First-principles data

r²SCAN+rVV10 gives sodium beryllium fluoride (NaBe2F5) [C2, no. 5] a computed E_gap of 7.68 eV.

r²SCANh predicts that calcium aluminum niobium oxide (Ca2AlNbO6) [I4/m, no. 87] has a computed E_gap of 4.73 eV.

r²SCAN+rVV10 predicts that HBO2 [Pna21] has a computed E_gap of 7.81 eV.

hybrid DFT (HSE06) predicts that Li3NiOF3 [P4/mmm, no. 123] has a computed E_gap of 4.62 eV.

r²SCANh gives delafossite copper gallium oxide a computed E_gap of 2.19 eV. In experiments on CuGaO2 (R-3m), the band gap is 2.55 eV (powder, optical absorption).

hybrid DFT (HSE06) predicts that barium technetium oxide (Ba2TcO4) [I4/mmm, no. 139] has a computed E_gap of 2.91 eV.

hybrid DFT (HSE06) predicts that zinc-blende InP [F-43m] has a computed E_gap of 1.42 eV. As measured, it has a band gap of 1.35 eV (300 K).

DFT (r2SCAN) predicts that cesium barium neptunium oxide (CsBa2NpO6) [Pc, no. 7] (non-spin-polarized) has a computed E_gap of 1.42 eV.

hybrid DFT (HSE06) predicts that strontium lanthanum hydride (SrLa2H8) [I4/mmm, no. 139] has a computed E_gap of 1.01 eV.

DFT (r2SCAN) predicts that Ca2Mn2Ni15 intermetallic [R-3m, no. 166] has a computed E_gap of 0.00 eV.

DFT (r2SCAN) predicts that ThNi4Zn intermetallic [F-43m, no. 216] has a computed E_gap of 0.00 eV.

hybrid DFT (HSE06) gives calcium yttrium antimonide (Ca3YSb3) [R3c, no. 161] a computed E_gap of 0.68 eV.

DFT (PBE) gives WFeB [P-62m] a computed E_gap of 0.00 eV.

hybrid DFT (HSE06) gives ThGeOTe2 [P4/nmm] a computed E_gap of 0.00 eV.

DFT (r2SCAN) gives MgMnPt [Pnma] a computed E_gap of 0.00 eV.

DFT (r2SCAN) gives magnesium orthosilicate (Mg2SiO4) [Pmma, no. 51] a computed E_gap of 4.46 eV. In the lab, Mg2SiO4 (forsterite, Pnma) shows a band gap of 8.7 eV (300 K, normal-incidence specular reflectance).

DFT (r2SCAN) gives sodium iridium arsenide (Na2IrAs) [Cmcm, no. 63] a computed E_gap of 0.00 eV.

hybrid DFT (HSE06) gives barium erbium oxide (Ba3Er4O9) [R3, no. 146] (remark: 4f levels left out) a computed E_gap of 5.16 eV.

DD-r²SCANH with spin-orbit coupling gives Lu2HfN3Cl [P-6m2] a computed E_gap of 2.64 eV.

DD-r²SCANH with spin-orbit coupling gives Cs2TiI4Cl2 [I4/mmm, no. 139] a computed E_gap of 2.36 eV.

DFT (r2SCAN) predicts that manganese thallium arsenide (MnTlAs) [I4/mmm, no. 139] has a computed E_gap of 0.00 eV.

hybrid DFT (HSE06) predicts that rubidium silver tantalum sulfide (Rb2AgTaS4) [Fddd, no. 70] has a computed E_gap of 3.51 eV.

DFT (r2SCAN) predicts that Ca2AuP2 [P4/mbm] has a computed E_gap of 0.00 eV.

hybrid DFT (HSE06) predicts that KSn [C2/c] has a computed E_gap of 1.12 eV.

hybrid DFT (HSE06) gives TlCuHfTe3 [P21/m] a computed E_gap of 0.73 eV.

r²SCANh gives AgClF [Cmmm] a computed E_gap of 0.19 eV.

DD-r²SCANH with spin-orbit coupling gives potassium thallium actinium selenide (K2TlAc3Se6) [C2/m, no. 12] a computed E_gap of 3.49 eV.

r²SCANh predicts that AgCuSiS3 [P2_1, no. 4] has a computed E_gap of 2.47 eV.

r²SCAN+rVV10 gives InReO4F2 [P1, no. 1] a computed E_gap of 3.20 eV.

DFT (PBE) gives europium gadolinium gallium sulfide (Eu2GdGaS5) [P-1, no. 2] a computed E_gap of 0.00 eV.

an optimally tuned hybrid with spin-orbit coupling predicts that Ca2Zr3O8 [Pm] has a computed E_gap of 5.99 eV.

hybrid DFT (HSE06) gives lutetium bismuth oxide (LuBiO3) [Pnma, no. 62] a computed E_gap of 3.17 eV.